monoclinic Cu2PbO2 (No. 15) by MACE-MPA-0 (machine-learned potential) → V/N 15.7 A^3/atom; vs experiment: volume = 15.08 Å³/atom (diffraction)
monoclinic ordered Sc0.4In0.2Al0.4N (No. 12), +0.5% biaxial strain in the (010) plane by PET-OMat-S (machine-learned potential) → V/N 10.7 A^3/atom
tetragonal ordered BaZr0.5Ti0.5O3 (No. 123), +0.8% uniaxial strain along [001] by MACE-MPA-0 (machine-learned potential) → V/N 14.4 A^3/atom
tetragonal Cs2NaInI6 (No. 123) by PET-MAD-S 1.6 (machine-learned potential) → V/N 44.7 A^3/atom
monoclinic ordered Mg0.5Cd0.25Hg0.25Te (No. 8) by revPBE+D3(BJ) → V/N 33.3 A^3/atom
rhombohedral ordered CdS0.2Se0.4Te0.4 (No. 160), -1% uniaxial strain along [0001] by Stillinger-Weber (force field) → V/N 29.3 A^3/atom
orthorhombic ordered Mg0.5Hg0.5F2 (No. 65), +1.6% biaxial strain in the (100) plane by GGA-PBE → V/N 14.7 A^3/atom
orthorhombic MgGdPtIn3 (No. 51) by PBE+U → V/N 22.8 A^3/atom
tetragonal lead(II) titanate (No. 99), -0.8% uniaxial strain along [110] by GGA-PBEsol → V/N 12.7 A^3/atom; vs experiment: unstrained PbTiO3 (P4mm): volume = 12.62 Å³/atom (298 K, diffraction)
orthorhombic CoPtNi2 (No. 47) by EAM (force field) → V/N 11.6 A^3/atom
CoNi4Si10 (R-3m), +2.4% biaxial strain in the (0001) plane by GFN1-xTB (tight binding) → V/N 15.0 A^3/atom
orthorhombic SnNbGe2 (No. 25) by MACE-MPA-0 (machine-learned potential) (remark: doubtful: it relaxed to a cell whose proportions differ from the given one's by over 8%) → V/N 24.0 A^3/atom
tetragonal CaSnO2 (No. 99) by PBEsol+D3(BJ) (remark: doubtful: it relaxed to a cell whose proportions differ from the given one's by over 8%) → V/N 15.7 A^3/atom
orthorhombic TiFeH2 (No. 65), -2.4% biaxial strain in the (001) plane by GGA-PBE → V/N 7.3 A^3/atom; vs experiment: unstrained TiFeH2 (P2/m): volume = 7.78 Å³/atom (diffraction)
hexagonal aluminium nitride (AlN) (No. 194) by rev-vdW-DF2 → V/N 15.5 A^3/atom; vs experiment: AlN (P63mc): volume = 10.43 Å³/atom (diffraction)
tetragonal Fe3Co2Ni (No. 123) by GGA-PBE → V/N 11.6 A^3/atom
Rb2CsScF6 (I4/m), -2.4% biaxial strain in the (110) plane by PET-MAD-S 1.6+D3(BJ) (machine-learned potential) → V/N 19.5 A^3/atom
rhombohedral sodium yttrium tetrafluoride (NaYF4) (No. 166) by GGA-PBE → V/N 14.5 A^3/atom
W3MoS12 (P4mm) by PET-MAD-S 1.6 (machine-learned potential) → V/N 28.2 A^3/atom
cubic lanthanum pyrosilicate (La2Si2O7) (No. 227), -1.6% uniaxial strain along [001] by r2SCAN+rVV10 → V/N 11.2 A^3/atom; vs experiment: unstrained La2Si2O7 (P-1): volume = 13.17 Å³/atom (diffraction)
trigonal ordered W0.5Mo0.5S0.5Se1.5 (No. 156), -1.5% biaxial strain in the (0001) plane by GFN1-xTB (tight binding) → V/N 18.3 A^3/atom
orthorhombic HfWCo (No. 69), +1.5% biaxial strain in the (100) plane by CHGNet 0.3.0 (machine-learned potential) → V/N 15.8 A^3/atom
tetragonal In5GaBi6 (No. 115) by PET-OMAD-S (machine-learned potential) → V/N 28.4 A^3/atom
monoclinic YScAl2O6 (No. 14), at 5 GPa by GGA-PBEsol → V/N 10.9 A^3/atom
trigonal ordered Si0.5Ge0.5 (No. 164), -1.5% uniaxial strain along [0001] by GGA-PBEsol → V/N 21.2 A^3/atom
tetragonal ZrRuNiSi2 (No. 119) by GGA-PBE → V/N 14.7 A^3/atom
B1 zinc monoselenide by GGA-PBEsol → V/N 18.4 A^3/atom; vs experiment: ZnSe (F-43m): volume = 22.76 Å³/atom (diffraction)
triclinic HFeO2 (No. 2), at 6 GPa by PET-OMat-S (machine-learned potential) → V/N 8.8 A^3/atom; vs experiment: HFeO2 (Cmc21) at ambient pressure: volume = 9.32 Å³/atom (diffraction)
umangite (Cu3Se2) by PET-MAD-S 1.6 (machine-learned potential) → V/N 17.3 A^3/atom; vs experiment: volume = 17.54 Å³/atom (diffraction)
face-centered cubic palladium by LAK → V/N 16.3 A^3/atom; vs experiment: volume = 14.75 Å³/atom (diffraction)
tetragonal CoNi3Ge2Si2 (No. 99) by PET-OMat-S (machine-learned potential) → V/N 12.3 A^3/atom
Ni2PdIn3 (Cmmm) by rSCAN → V/N 18.2 A^3/atom